When Hf4Fe3Pt in P4/mmm is calculated with MACE-MPA-0 (machine-learned potential), the Hill shear modulus is 48.68 GPa, the VRH-averaged elastic modulus E is 130.3 GPa, the elastic constant C11 is 203.6 GPa, the elastic constant C12 is 74.75 GPa, the elastic constant C13 is 119.0 GPa and the elastic constant C33 is 175.6 GPa.

We ran vdW-DF3-opt1 on InAsS2 in C2/m and found that its calculated bandgap is 0.9 eV.

When ordered YP0.2As0.8 in Immm is calculated with PET-MAD-S 1.6 (machine-learned potential), the lowest zone-centre optic mode frequency (negative when imaginary) is 77.20 cm-1.

When Al8Cu4Zr in I4/mmm is calculated with r2SCAN-L (remark: doubtful: it includes the strain energy of another functional's geometry), the ΔE_f is -0.3 eV/atom.

When Fe3CrTi4 in P4/mmm is calculated with PET-OMat-S (machine-learned potential), the atomic volume is 13 Å3/atom.

When PbMg2ZnSe4 in Pm is calculated with r2SCAN50, the calculated E_g (direct) is 4.568 eV.

When AgNiIr2Co2 in Amm2 (120° spin-spiral state) is calculated with DFT-LDA, the net spin moment is 0.0 μ_B/atom.

We ran MACE-MPA-0 (machine-learned potential) on Al5Ir2Nb in I4/mmm (in the NbNi2Al5 lattice) and found that its incompressibility is 244 GPa.

We ran HSE06+D3 on GeS2 in P42/nmc (at 3 GPa) and found that its average electron effective mass is 0.24 m_e.

When CaW2O6 in P-31m is calculated with WC (remark: doubtful: it includes the strain energy of another functional's geometry), the ΔE_f is -2.3 eV/atom.

We ran GGA-PBEsol on Sn5C4O in R-3m and found that its electronic DOS in a window of about ±0.2 eV centered on the Fermi energy is 0.200 states/eV per atom, its Hill shear modulus is 49.18 GPa, its VRH-averaged elastic modulus E is 131.5 GPa, its elastic constant C11 is 268.2 GPa, its elastic constant C12 is 77.55 GPa and its elastic constant C13 is 62.59 GPa.

When ordered In0.75Al0.25P0.5Sb0.5 in Cmm2 is calculated with PBEsol+D3(BJ) (remark: doubtful: the gap is so narrow that the bands may be crossed or inverted), the calculated bandgap is 0.1 eV.

When Sn4Se3SC4N4F4 in Pm is calculated with SCAN, the calculated E_g (direct) is 3.004 eV.

We ran HSE on KLiCrO4 in I-4 (+2% biaxial strain in the (001) plane, other dimensions held) and found that its average electron effective mass is 3.84 m_e.

We ran vdW-DF3-opt2 on ordered Ge0.5Si3.5C in R3m and found that its electronic DOS in a window of about ±0.2 eV centered on the Fermi energy is 0.085 states/eV per atom.

We ran N12 on Co3MnY2 in R-3m and found that its net spin moment is 0.5 μ_B/atom.

When ordered Ta0.25Nb0.75P2 in P1 ((001) biaxial strain, ε = +1.2%) is calculated with r²SCAN, the longest Nb bond length in the first coordination shell is 3.333 Å and the strain component in the direction normal to (001) is -0.760 %.

We ran r²SCAN on CdHf in P4/nmm (in the HfAg lattice) and found that its elastic constant C44 is 100.9 GPa.

We ran vdW-DF-cx on ordered MgS0.25Se0.75 in Amm2 ((001) biaxial strain, ε = +1.2%) and found that its hole conductivity effective mass (directional harmonic mean) is 0.633 m_e.

We ran r2SCAN+D3(BJ) on FeBr4 in I-42m and found that its calculated density is 4.135 g/cc, its average distance from each atom to its closest neighbor is 2.292 Å, its unit cell dimension a is 5.343 Å, its cell parameter along the c axis is 10.56 Å and its average Br-site bond length (first coordination sphere) is 2.292 Å.

When Pb4ZnS5 in R-3m is calculated with GGA-PBEsol, the atomic volume is 24 Å3/atom.

We ran PET-OMat-S (machine-learned potential) on Y2LaCaTe4 in Imma (Imma ordered phase, 62% dissimilar pairs) and found that its atomic volume is 31 Å3/atom.

We ran PET-OMat-S (machine-learned potential) on W2Ta3 in C2/m and found that its ΔE_f is -0.1 eV/atom.

When Ni7Li3 in C2/m is calculated with GGA-PBEsol, the unit cell dimension a is 12.32 Å, the cell length b is 3.534 Å, the cell parameter along the c axis is 4.881 Å, the calculated density is 6.823 g/cc, the average distance from each atom to its closest neighbor is 2.393 Å and the β (conventional cell) is 98.59 deg.

When Ni2SSe2 in R-3m is calculated with LDA+SOC, the electronic DOS in a window of about ±0.2 eV centered on the Fermi energy is 0.624 states/eV per atom.

We ran DFT-LDA on TiRuAs in P-62m (remark: doubtful: it includes the strain energy of another functional's geometry) and found that its ΔE_f is -0.7 eV/atom.

When NbAl2BaO6 in I-42m is calculated with revTPSS, the electronic DOS in a window of about ±0.2 eV centered on the Fermi energy is 0.530 states/eV per atom.

We ran SevenNet-l3i5 (machine-learned potential) on Sn6Pd in P4/mmm (remark: doubtful: it relaxed to a cell whose proportions differ from the given one's by over 8%) and found that its atomic volume is 27 Å3/atom.

When ordered SrAgP0.5Sb0.5 in P-6m2 (pressure: 0.5 GPa) is calculated with r²SCAN, the unit cell dimension a is 4.605 Å, the cell parameter along the c axis is 8.434 Å, the calculated density is 5.829 g/cc, the average distance from each atom to its closest neighbor is 2.882 Å, the min. P–1NN distance is 2.659 Å and the longest P bond length in the first coordination shell is 2.659 Å.

When Nb2W2S7Te in P3m1 is calculated with r2SCAN+D3(BJ), the electronic DOS in a window of about ±0.4 eV centered on the Fermi energy is 0.430 states/eV per atom.

We ran r²SCAN on SnCd2MgO4 in Imm2 (pressure: 15 GPa) and found that its electronic DOS in a window of about ±0.2 eV centered on the Fermi energy is 0.076 states/eV per atom.

When TaLiO3 in Fd-3m is calculated with LAK, the atomic volume is 14 Å3/atom. As measured, TaLiO3 (R3c) has a volume of 10.57 Å³/atom (293 K, diffraction).